Calculated properties

At the MACE-MPA-0 (machine-learned potential) level, ZrPtIn (P-62m, hexagonal) shows a lowest q = 0 optical phonon frequency ν_opt (minus sign if imaginary) of 59.54 cm^-1.

At the TASK level, K3WO4F (P-43m, cubic) (remark: doubtful) shows a hole eff. mass (directional harmonic avg.) of 8.693 m0.

According to PET-OMat-S (machine-learned potential), Y2MnCo3 (R-3m, rhombohedral) has a ΔEf of -0.2 eV per atom.

At the r2SCAN+D3(BJ) level, 1T-titanium(IV) selenide shows a volume per atom of 22 Å3/atom. In experiments on it, the volume is 21.60 Å³/atom (diffraction).

At the r²SCAN level, A15 Mo3Ir shows a volume per atom of 15 Å3/atom.

According to PBEsol, Zr4Ni4LiAg (P4/m) has a volume per atom of 16 Å3/atom.

At the HSE06 level, Pb3Sc2O6 (I4/mmm, tetragonal) shows a computed smallest valence-to-conduction band gap at the same k-point of 2.209 eV.

According to r²SCAN, Cd2Hg5S4Se3 (R3m, rhombohedral) has a volume per atom of 27 Å3/atom.

According to PET-MAD-S 1.6 (machine-learned potential), Nb4N3 (R-3m, rhombohedral) has a lowest q = 0 optical phonon frequency ν_opt (minus sign if imaginary) of 81.60 cm^-1.

According to r2SCAN-L, Hg2Be2SeTe3 (P3m1, trigonal) has a volume per atom of 28 Å3/atom.

At the HSE06 level, CuPtPd4Au2 (I4/mmm, tetragonal) shows a ΔEf of -0.1 eV per atom.

According to PET-OMat-S (machine-learned potential), Li4Pd2GaAl (P-6m2, hexagonal) has a lowest q = 0 optical phonon frequency ν_opt (minus sign if imaginary) of -173.0 cm^-1.

According to LDA, BaCo2Ge (P63/mmc) has a magnetic moment per atom of 0.3 μ_B/atom.

According to r²SCAN, MnRhNiGa (Pmmm, orthorhombic) (remark: without LO-TO splitting) has a maximum zone-center phonon frequency (no LO-TO splitting) of 276 cm^-1.

At the HSE06 level, Nb4Ta3Mo2 (P-3m1, trigonal) (at 6 GPa) shows a computed bandgap of 0.0 eV.

At the AM05 level, NbRu6Si5 (Cmmm) shows a density of states N(E) averaged over approximately EF ± 0.4 eV of 0.569 states/eV per atom.